Within PBEsol, Li6PBi (space group P-6m2) (ε_biax = +1.5% in the (0001) plane) is found to have a lowest optical phonon at the zone centre (negative if imaginary) of 77.23 cm⁻¹. Sc2InN3 (space group I4/mmm) (uniaxially strained by -2.25% along [001], zero transverse strain) was studied in SevenNet-0 (machine-learned potential), where its lowest optical phonon at the zone centre (negative if imaginary) equals 141.2 cm⁻¹. Within PET-MAD-S 1.6 (machine-learned potential), ScTaP2 (space group P-3m1) is found to have a lowest optical phonon at the zone centre (negative if imaginary) of 104.7 cm⁻¹. BN (space group P-6m2) (ε_biax = +4.5% in the (0001) plane) was studied in GFN1-xTB (tight binding), where its lowest optical phonon at the zone centre (negative if imaginary) equals 16.33 cm⁻¹. KTl2Bi (space group Fm-3m) was studied in SevenNet-0 (machine-learned potential), where its lowest optical phonon at the zone centre (negative if imaginary) equals 45.39 cm⁻¹. Au3In2Bi (space group C2/m) was studied in PET-OMat-S (machine-learned potential), where its lowest optical phonon at the zone centre (negative if imaginary) equals 18.99 cm⁻¹. In the lab, unstrained MoS2 (P63/mmc) shows an electronic permittivity of 15.2 (single crystal, in the basal plane, oscillator fit to polarized infrared reflectance). Within PBE+D3(BJ), 3R-MoS2 (space group R3m) (-3% biaxial strain in the (0001) plane) is found to have a lowest optical phonon at the zone centre (negative if imaginary) of 292.0 cm⁻¹ and a mean electronic relative permittivity of 12.69. ordered GaP0.8As0.2 (space group I-4m2) was studied in PET-OMAD-S (machine-learned potential), where its lowest optical phonon at the zone centre (negative if imaginary) equals 65.57 cm⁻¹. ScGaAl2O6 (space group R3) was studied in SevenNet-l3i5 (machine-learned potential), where its lowest optical phonon at the zone centre (negative if imaginary) equals 179.3 cm⁻¹. Heusler LuCu2In (space group Fm-3m) was studied in vdW-DF-cx, where its lowest optical phonon at the zone centre (negative if imaginary) equals 123.0 cm⁻¹. Within LDA, a sheet of TlI (+0.5% biaxial strain in its plane) is found to have a lowest optical phonon at the zone centre (negative if imaginary) of 20.23 cm⁻¹. LiAlBr4 (space group P-4m2) was studied in PBE+D3(BJ), where its lowest optical phonon at the zone centre (negative if imaginary) equals 10.13 cm⁻¹. Within PET-OMat-S (machine-learned potential), V2SiN (space group P4/mmm) (remark: not the ground state) is found to have a lowest optical phonon at the zone centre (negative if imaginary) of -293.4 cm⁻¹. FeCoNi2 (space group Pmm2) was studied in MEAM (force field), where its lowest optical phonon at the zone centre (negative if imaginary) equals 103.0 cm⁻¹. ordered CdSe0.5Te0.5 (space group P3m1) (ε_biax = -1.6% in the (0001) plane) was studied in PET-OMat-S (machine-learned potential), where its lowest optical phonon at the zone centre (negative if imaginary) equals 30.27 cm⁻¹. Within r2SCAN, IrRh (space group P4/mmm) is found to have a lowest optical phonon at the zone centre (negative if imaginary) of 167.9 cm⁻¹. Within MACE-MPA-0 (machine-learned potential), hcp Cu (space group P6_3/mmc) (uniaxial strain ε = +3% along [11-20]) is found to have a lowest optical phonon at the zone centre (negative if imaginary) of 98.06 cm⁻¹. In2AsSb (space group P3m1) was studied in LDA, where its lowest optical phonon at the zone centre (negative if imaginary) equals 33.34 cm⁻¹. In3Ga3P2As4 (space group Pm) was studied in MACE-MPA-0 (machine-learned potential), where its lowest optical phonon at the zone centre (negative if imaginary) equals 46.07 cm⁻¹. Within SevenNet-0+D3(BJ) (machine-learned potential), ordered GaTe0.25Se0.75 (space group P3m1) (uniaxial strain ε = +0.5% along [0001]) is found to have a lowest optical phonon at the zone centre (negative if imaginary) of 17.70 cm⁻¹. PbSiAs2 (space group R3m) (ε_biax = -0.75% in the (0001) plane) was studied in PBE+D3(BJ), where its lowest optical phonon at the zone centre (negative if imaginary) equals 40.29 cm⁻¹. Within LDA+U, a two-dimensional (2D) nanosheet of MnI2 is found to have a lowest optical phonon at the zone centre (negative if imaginary) of 64.66 cm⁻¹. Within PET-OMat-S (machine-learned potential), ZrSi5C5Sn (space group Cm) is found to have a lowest optical phonon at the zone centre (negative if imaginary) of 94.03 cm⁻¹. Y2InGaO6 (space group P-6m2) was studied in MACE-MPA-0 (machine-learned potential), where its lowest optical phonon at the zone centre (negative if imaginary) equals 42.39 cm⁻¹.